Ba3CdO4 (Pm-3m); PBEsol; enthalpy of formation -2.14 eV/atom
TaRuRhAl (P4mm); PET-OMat-S (machine-learned potential); bulk elastic modulus 210 GPa
InAlN₂ (R3m), +1% biaxial strain in (0001), no Poisson relaxation; PBEsol; energy difference ΔE with respect to the unstrained lattice 2.707 meV/atom; mean in-plane stress (negative in compression) 3.655 GPa
ZnO (F-43m), at 2 GPa; PET-MAD-S 1.6+D3(BJ) (machine-learned potential); average volume per atom 11.5 Å³ per atom; vs expt.: ZnO (P63mc) at ambient pressure: volume = 11.90 Å³/atom (293 K, diffraction)